Simulation summary

AlInO3 in No. 8, uniaxial strain ε = -2.25% along [001] by DFT-PBE → cell volume per atom 11.7 Å3/atom
MgZn3S4 in P3m1 by MACE-MPA-0 (machine-learned potential) → cell volume per atom 21.0 Å3/atom
TiSiO4 in No. 65, biaxially strained by +0.5% in the (001) plane by PET-OMat-S (machine-learned potential) → cell volume per atom 9.4 Å3/atom
O1-TiLiS2 by revTPSS → cell volume per atom 15.6 Å3/atom [observed: volume 16.03 Å³/atom (diffraction)]
Cu7Ni in Fm-3m, -1.6% biaxial strain in the (001) plane by PET-OMat-S (machine-learned potential) → cell volume per atom 11.5 Å3/atom
CrRb2Si3O9 in No. 1 by PBE+U → cell volume per atom 15.3 Å3/atom
O3-CoNaO2 in No. 166, pressurized to 10 GPa by SCAN → cell volume per atom 8.8 Å3/atom
Cd3S2Se in No. 5 by PBE+D4 → cell volume per atom 22.0 Å3/atom
NbTaO5 in No. 6, pressurized to 12 GPa by DFT-PBE → cell volume per atom 12.3 Å3/atom
ordered ZnS0.75Se0.25 in No. 156, biaxially strained by -2% in the (0001) plane by PET-OMat-S (machine-learned potential) → cell volume per atom 20.4 Å3/atom
W2VN3 in No. 187 by DFT-PBEsol → cell volume per atom 9.6 Å3/atom
ordered Sn0.25Ge0.75Se0.25S0.25Te0.5 in No. 6 by PET-OMat-S (machine-learned potential) → cell volume per atom 27.1 Å3/atom
HfSiO4 in No. 115 by DFT-PBEsol → cell volume per atom 9.9 Å3/atom [observed: HfSiO4 (I41/amd): volume 10.73 Å³/atom (diffraction)]
CuNa3I4 in No. 166, pressurized to 2 GPa by PBEsol+U → cell volume per atom 27.6 Å3/atom
TaSe4 in No. 124 by DFT-PBE → cell volume per atom 23.2 Å3/atom
CoVS4 in Cmmm by DFT (LDA) → cell volume per atom 15.3 Å3/atom